Calculations on SrBeSbH [P3m1] with r2SCAN+D3(BJ)-ATM yield a directionally averaged hole effective mass (harmonic mean) of 0.438 m0. With DFT (PBEsol), we obtain for a neutral Zr-on-Sr antisite in SrZrN2 [R-3m] (52-atom cell, from the pure elements) (remark: doubtful) an energy of formation of -1.6 eV. Calculations on LuVO3 [Pnma] with rMS-RPBEl yield a maximum spin magnetic moment on a single atom of 1.853 μB. Experiment gives LuVO3 (Pnma) an ordered moment of 1.2 μB (single crystal, for V, single-crystal neutron diffraction and spherical neutron polarimetry). With DFT (r2SCAN), we obtain for Be substituting for Ge in MgGeP2 [I-42d] (1 in 8) (remark: doubtful: two programs disagree under PBEsol) a unit-cell parameter c of 10.57 Å. With v2-sregTM, we obtain for the (110) surface of MgScCuZn [F-43m] (6.8 Å film) a DOS near E_F (about ±0.2 eV) of 0.708 states/eV per atom. With DFT (LDA), we obtain for mercury(II) selenide (HgSe) [Cmc2₁] a cell volume per atom of 28 A^3/atom. Experimentally, HgSe (F-43m) has a volume of 28.15 Å³/atom (diffraction). Calculations on Ti₂VO₆ [C222] with DFT (r2SCAN) yield an a of 5.644 Å, a cell length b of 9.880 Å and a unit-cell parameter c of 6.241 Å. Calculations on ordered Ga₀.₄Al₀.₆As [Cm] with hybrid DFT (HSE06) yield a minimum atomic pair distance r_min of 2.458 Å. With DFT (r2SCAN), we obtain for the (10-10) surface of Hf₃Cu₄Si₂ [P-62m] (thickness t = 10.8 Å) a surface energy σ of 2.4 J/m2. Calculations on Pb substituting for Ge (next to 6 Pd and 3 Ti) in TiPdGe [P-62m] (16.7% Pb) with DFT (r2SCAN) yield an a of 6.701 Å, a unit-cell parameter c of 3.755 Å, an avg. dopant–NN distance (9 neighbors) of 2.784 Å and a change in average atomic volume of 4.380 %. With DFT (r2SCAN), we obtain for a Ni substitutional on Cr (NiCr) (site 1 of 2) in CaCrF₅ [C2/m] (substitution level 1/4) an energy of substitution of 4.5 eV. Calculations on the (110) surface of Rh3Cu7 [C2/m] (14.1 Å film) with DFT (r2SCAN) yield a DOS near E_F (about ±0.2 eV) of 0.941 states/eV per atom. With HSE06+D3(BJ), we obtain for a Bi substitutional on Se (BiSe) (site 1 of 4) in HfSeTe [P3m1] (substitution level 1/16) an energy of substitution of 3.0 eV. Calculations on La2Zn4InGa [Pmm2] with DFT (r2SCAN) yield a cell volume per atom of 21 A^3/atom. Calculations on a (10-10) surface slab of Ti₃In (~10 Å thick) with PBEsol+DMFT yield a largest screened d-shell local moment in the paramagnetic phase of 0.499 μB, an instantaneous d-shell moment (maximum over sites) of 1.762 μB and a QP mass enhancement of 1.356. Calculations on TaWN [P4/nmm] with LAK yield a DOS near E_F (about ±0.4 eV) of 0.220 states/eV per atom. With MS1, we obtain for a Ga substitutional on Sn (GaSn) in SnSi₃CGe₃ [R3m] (substitution level 1/4) (remark: doubtful: it includes the strain energy of another functional's geometry) an energy of substitution of 0.3 eV. Calculations on a Pb substitutional on Ga (PbGa) (site 1 of 2) in InGa₂Al₃Sb₆ [Pm] (substitution level 1/8) with hybrid DFT (HSE06) yield a calculated largest E_g near the Fermi energy of 0.791 eV and a calculated occupied-unoccupied gap of 0.000 eV. With hybrid DFT (HSE06), we obtain for the (001) surface of CeRu4Sn6 [I-42m] (9.7 Å film) a calculated band gap of 0.0 eV. With SG4, we obtain for a neutral interstitial Cu atom (Cuᵢ) in CdZn₆S₇ [C2] (28-atom cell, chemical potentials of the pure elements) (remark: doubtful: it includes the strain energy of another functional's geometry) an energy of formation of 2.6 eV. Calculations on an Ag substitutional on In (AgIn) in cadmium indium oxide (CdIn₂O₄) [I4₁/amd] (substitution level 1/8) with hybrid DFT (HSE06) yield a calculated largest E_g near the Fermi energy of 1.499 eV, a calculated occupied-unoccupied gap of 1.499 eV, a net spin magnetisation per cell of 1.999 μB and a maximum spin magnetic moment on a single atom of 0.718 μB. Calculations on the (010) surface of Y6CSe3S2 [C2/m] (11.6 Å film) with DFT (r2SCAN) yield a surface energy σ of 1.0 J/m2. With hybrid DFT (HSE06), we obtain for a neutral interstitial H atom (Hᵢ) in MnZnFe₄O₈ [F-43m] (28-atom cell, chemical potentials of the pure elements) (remark: doubtful: it includes the strain energy of another functional's geometry) an energy of formation of 1.1 eV. With DFT (PBEsol), we obtain for the (100) surface of RbLi₂F₃ [I4/mmm] (thickness t = 3.9 Å) a valence band maximum below the vacuum level of 6.9 eV. With hybrid DFT (HSE06), we obtain for the (010) surface of ordered Mg₀.₅Zn₀.₅Te [Pna2₁] (thickness t = 13.3 Å) a valence band maximum below the vacuum level of 6.1 eV. With DFT (r2SCAN), we obtain for FePdSb₄ [P2₁/c] a minimum atomic pair distance r_min of 2.492 Å. With DFT (PBEsol), we obtain for Ti2Ir6B [P4/mmm] a DOS near E_F (about ±0.4 eV) of 0.373 states/eV per atom. With HISS, we obtain for the (11-20) surface of VTi₃C₃N [R3m] (thickness t = 6.0 Å) (remark: doubtful: it includes the strain energy of another functional's geometry) a surface energy σ of 3.7 J/m2. With DFT (r2SCAN), we obtain for the (11-20) surface of Au₂InSn [R3m] (thickness t = 5.9 Å) a work function φ of 4.4 eV. Calculations on the (110) surface of Ta₂NbRu₂Cu [P4mm] (thickness t = 4.3 Å) with DFT (PBEsol) yield a work function φ of 4.4 eV. Calculations on the (100) surface of Cu₂In₂Sb [C2/m] (thickness t = 17.2 Å) with optB86b-vdW (remark: doubtful: it includes the strain energy of another functional's geometry) yield a surface energy σ of 0.6 J/m2. Calculations on MnFe₂Ni₃ [Amm2] with MEAM (force field) yield a G_VRH of 67.10 GPa, a Young's modulus (Voigt–Reuss–Hill average) of 177.9 GPa, a Poisson's ratio (Hill) of 0.326, a polycrystalline longitudinal sound velocity of 5.626 km s⁻¹, a v_t (polycrystal) of 2.859 km s⁻¹ and a Debye temperature Θ_D from the average sound velocity of 421.9 K.